Computed values

We ran LAK on TaCu in R-3m and found that its mean density of states in a window of roughly ±0.2 eV centred on E_F is 0.664 states/eV per atom and its average Fermi velocity is 5.849 10⁵ m/s.
We ran PBEsol on VN in P6₃mc (same cell size and shape as MoN) and found that its average distance from each atom to its closest neighbor is 2.127 Å and its average distance from the V site to its 6 nearest neighbors is 2.161 Å.
When a 2D form of Sb₄Se₃Te₃ (uniaxial ε = +1.5% along the shortest lattice translation) is calculated with LAK, the conduction band minimum below the vacuum level is 4.48 eV.
We ran r²SCAN on hexagonal WSi2 in P6222 (remark: doubtful: the gap is so narrow that the bands may be crossed or inverted) and found that its calculated E_g is 0.13 eV. Experiment gives WSi2 (hexagonal, P6222) a band gap of 0.4 eV (film, from temperature dependence of resistivity, resistivity versus temperature).
When Cu2CdSnO4 in C2/m (+1.5% biaxial strain in the (001) plane, other dimensions held) is calculated with MACE-MPA-0 (machine-learned potential), the E_strain is 5.353 meV/atom and the direction-averaged in-plane stress σ_ip (positive for tension) is 3.765 GPa.
We ran CHGNet 0.3.0 (machine-learned potential) on In3GaO6 in R3 (+1.6% biaxial strain in the (10-10) plane) and found that its atomic volume is 12.6 Å³/atom.
When a sheet of WCrO6 (+3% biaxial strain in its plane) is calculated with PBE, the average distance from each atom to its closest neighbor is 1.731 Å, the vertical distance between the top and bottom atoms is 5.977 Å, the shortest Cr–neighbor distance in the first coordination shell is 1.576 Å and the first-shell Cr bond distance (max.) is 1.594 Å.
We ran PW91 on Pb2TiNbO6 in P4/mmm (remark: doubtful: it includes the strain energy of another functional's geometry) and found that its ΔE_f is -2.25 eV per atom.
We ran PBE on a 2D form of WTaTe₄ (biaxially strained in plane by -1.5%) and found that its calculated E_g is 0.00 eV.
We ran PBE+U on K14Ni2O9 in P1 and found that its atomic volume is 20.9 Å³/atom.
When La6ZnSnC2 in P4/mmm is calculated with SevenNet-l3i5 (machine-learned potential) (remark: without LO-TO splitting), the top zone-centre optical mode is 338 cm^-1.
When In₃Ga₂AlAs₆ in P3m1 is calculated with PET-OMat-S (machine-learned potential), the atomic volume is 26.7 Å³/atom.
When VMoTe₄ in P-6m2 (same cell size and shape as TaMoTe₄) is calculated with rev-vdW-DF2, the net magnetic moment μ is 0.15 μB per atom.
When CsBiO₃ in Pm-3m (uniaxially strained by -0.8% along [001]) is calculated with LDA, the atomic volume is 16.3 Å³/atom.
We ran rigid-ion Morse (force field) on cubic perovskite BaTiO₃ (-4.5% biaxial (001) strain at constant perpendicular cell length) (remark: without LO-TO splitting) and found that its top zone-centre optical mode is 753 cm^-1. Experiment gives unstrained BaTiO3 (P4mm) a highest zone-centre phonon of 515 cm⁻¹ (single crystal, Raman).
We ran PBE on Mg₂CdZnSe₄ in P3m1 and found that its calculated E_g is 1.32 eV.